According to DFT (PBE), hexagonal BiInSr (P6$_3$/mmc) has a density of 6.678 g/cm³, a mean distance to the nearest neighbour of 3.382 Å, a lattice constant a of 5.551 Å, a lattice constant c of 7.666 Å and a mean distance from the In site to its 3 nearest neighbours of 3.205 Å.
At the PBE+D3(BJ) level, ordered ReS₁.₅Se₀.₅ (P3m1, trigonal) shows a density of 8.710 g/cm³, a mean distance to the nearest neighbour of 2.414 Å, a lattice constant a of 3.148 Å, a lattice constant c of 12.16 Å and a mean distance from the Re site to its 6 nearest neighbours of 2.435 Å.
According to DFT (PBEsol), PbGeAs2 (R3m) has a density of 6.465 g/cm³, a mean distance to the nearest neighbour of 2.600 Å, a lattice constant a of 4.564 Å and a mean distance from the Ge site to its 4 nearest neighbours of 2.601 Å.
According to DFT (PBE), monoclinic BN$_4$ScY$_2$ (Cm) has a density of 3.464 g/cm³, a mean distance to the nearest neighbour of 1.779 Å, a lattice constant a of 11.86 Å, a lattice constant b of 3.890 Å, a lattice constant c of 7.210 Å and a β of the conventional cell of 123.4 °.
At the r2SCAN meta-GGA level, orthorhombic ordered Hf$_{0.25}$Zr$_{0.25}$Ti$_{0.5}$N (Cccm) shows a density of 8.161 g/cm³, a mean distance to the nearest neighbour of 2.179 Å, a lattice constant a of 6.240 Å, a lattice constant b of 8.810 Å and a lattice constant c of 6.240 Å.
At the DFT (PBEsol) level, tetragonal ordered CuIn$_{0.5}$Al$_{0.5}$Te$_2$ (I$\bar{4}$) shows a density of 5.727 g/cm³, a mean distance to the nearest neighbour of 2.597 Å, a lattice constant a of 6.094 Å, a lattice constant c of 12.17 Å and a mean distance from the Te site to its 4 nearest neighbours of 2.641 Å.
At the DFT (PBEsol) level, CaMnFeP2 (I-4m2) shows a density of 4.970 g/cm³, a mean distance to the nearest neighbour of 2.367 Å, a lattice constant a of 3.836 Å, a lattice constant c of 9.664 Å and a mean distance from the Fe site to its 4 nearest neighbours of 2.203 Å.
According to DFT (PBE), orthorhombic ordered Sr$_3$Si$_{0.5}$Ge$_{0.5}$O (Imm2) has a density of 4.171 g/cm³, a mean distance to the nearest neighbour of 2.688 Å, a lattice constant a of 7.164 Å, a lattice constant b of 10.16 Å, a lattice constant c of 7.201 Å and a mean distance from the Sr site to its 2 nearest neighbours of 2.571 Å.
According to DFT (PBE), trigonal As$_2$Mg$_4$O$_9$ (P$\bar{3}$) (67% unlike-species pairs, P$\bar{3}$ ordering) has a density of 4.261 g/cm³, a mean distance to the nearest neighbour of 1.897 Å, a lattice constant a of 5.079 Å and a lattice constant c of 13.64 Å.
At the DFT (PBE) level, fluorite-type iridium(IV) oxide shows a density of 12.20 g/cm³, a mean distance to the nearest neighbour of 2.148 Å, a lattice constant a of 4.961 Å and a mean distance from the Ir site to its 8 nearest neighbours of 2.148 Å. Experimentally, IrO2 (P42/mnm) has a density of 11.7 g/cm³.
According to rev-vdW-DF2, hexagonal ordered WS$_{0.5}$Se$_{1.5}$ (P$\bar{6}$m2) has a density of 8.847 g/cm³, a mean distance to the nearest neighbour of 2.514 Å, a lattice constant a of 3.267 Å and a lattice constant c of 25.85 Å.
At the DFT (PBEsol) level, černýite (copper cadmium tin sulphide) shows a density of 4.866 g/cm³, a mean distance to the nearest neighbour of 2.334 Å, a lattice constant a of 5.537 Å, a lattice constant c of 10.83 Å and a mean distance from the S site to its 4 nearest neighbours of 2.385 Å. Experimentally, Cu2CdSnS4 (I-42m) has a density of 4.766 g/cm³ (tetragonal, X-ray density) and a = 5.59, c = 10.84 Å (tetragonal).
At the rev-vdW-DF2 level, trigonal nickelous chloride (P$\bar{3}$m1) shows a density of 3.709 g/cm³, a mean distance to the nearest neighbour of 2.384 Å, a lattice constant a of 3.451 Å, a lattice constant c of 5.625 Å and a shortest distance from Ni to another atom of 2.384 Å. When NiCl2 (hexagonal, R-3m) is measured, the density is 3.55 g/cm³ (298 K).
According to DFT (PBE), InGaAsSb (Pmm2) has a density of 5.303 g/cm³, a mean distance to the nearest neighbour of 2.627 Å, a lattice constant a of 4.360 Å, a lattice constant b of 4.392 Å, a lattice constant c of 6.234 Å and a mean distance from the As site to its 4 nearest neighbours of 2.629 Å.
At the DFT (PBEsol) level, Mn2FePdNi12 (Pmmm) shows a density of 9.258 g/cm³, a mean distance to the nearest neighbour of 2.463 Å, a lattice constant a of 3.506 Å, a lattice constant b of 7.060 Å, a lattice constant c of 7.076 Å and a mean distance from the Pd site to its 12 nearest neighbours of 2.527 Å.
At the DFT (PBEsol) level, tetragonal lanthanum disilicide (I4/mmm) shows a density of 4.398 g/cm³, a mean distance to the nearest neighbour of 2.475 Å, a lattice constant a of 4.253 Å, a lattice constant c of 8.143 Å and a mean distance from the Si site to its first shell of neighbours of 2.235 Å. In experiments on LaSi2 (ThSi2 type, I41/amd), the density is 4.95 g/cm³ (X-ray density).
At the DFT (PBE) level, orthorhombic ordered Sn$_{0.75}$Si$_{0.25}$O$_2$ (Cmmm) (50% unlike-species pairs, Pmmm ordering) shows a density of 6.242 g/cm³, a mean distance to the nearest neighbour of 1.928 Å, a lattice constant a of 6.606 Å, a lattice constant b of 6.622 Å and a lattice constant c of 6.229 Å.
According to DFT (PBEsol), sederholmite (nickel monoselenide) has a density of 7.759 g/cm³, a mean distance to the nearest neighbour of 2.464 Å, a lattice constant a of 3.652 Å, a lattice constant c of 5.101 Å and a mean distance from the Se site to its 6 nearest neighbours of 2.464 Å. In the lab, NiSe (P63/mmc) shows a density of 7.2 g/cm³ (hexagonal, 298 K) and a = 3.661, c = 5.356 Å (NiAs type, 293 K, X-ray powder diffraction).
According to DFT-LDA, TiF (Fm-3m) (at 10 GPa) has a density of 5.362 g/cm³, a mean distance to the nearest neighbour of 2.180 Å and a shortest distance from Ti to another atom of 2.180 Å.
At the DFT (PBE) level, cubic GaPbTi$_6$ (Pm$\bar{3}$) shows a density of 6.693 g/cm³, a mean distance to the nearest neighbour of 2.624 Å, a lattice constant a of 5.192 Å and a mean distance from the Ti site to its 14 nearest neighbours of 3.017 Å.
According to r2SCAN meta-GGA, In6AlN2As5 (Cm) has a density of 5.689 g/cm³, a mean distance to the nearest neighbour of 2.353 Å, a lattice constant a of 17.43 Å, a lattice constant b of 4.047 Å, a lattice constant c of 9.905 Å and a β of the conventional cell of 110.8 °.
At the DFT (PBE) level, tetragonal Al$_3$Tl$_3$Zr$_2$ (P$\bar{4}$m2) shows a density of 8.657 g/cm³, a mean distance to the nearest neighbour of 3.043 Å, a lattice constant a of 4.315 Å, a lattice constant c of 9.028 Å and a mean distance from the Tl site to its 12 nearest neighbours of 3.115 Å.
According to DFT (PBE), rhombohedral Pb$_3$Te$_4$Zn (R$\bar{3}$m) has a density of 7.685 g/cm³, a mean distance to the nearest neighbour of 3.152 Å, a lattice constant a of 4.491 Å, a lattice constant c of 44.44 Å and a mean distance from the Te site to its 6 nearest neighbours of 3.191 Å.
According to DFT (PBE), rhombohedral KS$_2$Y (R$\bar{3}$m) has a density of 3.047 g/cm³, a mean distance to the nearest neighbour of 2.880 Å, a lattice constant a of 4.051 Å, a lattice constant c of 22.09 Å and a mean distance from the Y site to its 6 nearest neighbours of 2.770 Å. As measured, it has a = 4.022 Å (X-ray diffraction).
According to DFT (PBE), rhombohedral CoFeSi$_4$ (R$\bar{3}$m) has a density of 4.861 g/cm³, a mean distance to the nearest neighbour of 2.326 Å, a lattice constant a of 3.802 Å, a lattice constant c of 18.59 Å and a mean distance from the Co site to its 8 nearest neighbours of 2.327 Å.
According to DFT (PBEsol), rhombohedral InO$_4$ScZn (R3m) has a density of 5.483 g/cm³, a mean distance to the nearest neighbour of 2.025 Å, a lattice constant a of 3.392 Å, a lattice constant c of 26.36 Å and a mean distance from the Sc site to its 5 nearest neighbours of 2.019 Å.
According to PBE+D3(BJ), trigonal ordered GaTe$_{0.25}$Se$_{0.375}$S$_{0.375}$ (P3m1) has a density of 4.785 g/cm³, a mean distance to the nearest neighbour of 2.461 Å, a lattice constant a of 3.797 Å, a lattice constant c of 31.86 Å and a mean distance from the Ga site to its 4 nearest neighbours of 2.480 Å.
At the PBE+D3(BJ) level, trigonal MoSSe$_3$Sn (P3m1) shows a density of 6.254 g/cm³, a mean distance to the nearest neighbour of 2.600 Å, a lattice constant a of 3.451 Å, a lattice constant c of 12.45 Å and a mean distance from the Sn site to its 6 nearest neighbours of 2.698 Å.
At the r2SCAN meta-GGA level, orthorhombic ordered Hf$_{0.75}$Ti$_{0.25}$O$_2$ (Amm2) shows a density of 9.208 g/cm³, a mean distance to the nearest neighbour of 1.994 Å, a lattice constant a of 3.524 Å, a lattice constant b of 7.031 Å, a lattice constant c of 10.36 Å and a mean distance from the Ti site to its 4 nearest neighbours of 1.956 Å.
At the DFT (PBE) level, rhombohedral MgSi$_8$Sr$_3$ (R32) shows a density of 3.138 g/cm³, a mean distance to the nearest neighbour of 2.626 Å, a lattice constant a of 9.162 Å, a lattice constant c of 11.18 Å and a mean distance from the Mg site to its 8 nearest neighbours of 3.144 Å.
According to r2SCAN meta-GGA, A15 SnTa$_3$ has a density of 14.76 g/cm³, a mean distance to the nearest neighbour of 2.728 Å, a lattice constant a of 5.300 Å and a mean distance from the Ta site to its 14 nearest neighbours of 3.080 Å. Experimentally, SnTa3 (Pm-3n) has a = 5.28 Å (A15).
According to DFT (PBE), Bi2YAlO6 (P4/mmm) has a density of 7.666 g/cm³, a mean distance to the nearest neighbour of 2.121 Å, a lattice constant a of 4.148 Å, a lattice constant c of 7.928 Å and a mean distance from the Y site to its 6 nearest neighbours of 2.115 Å.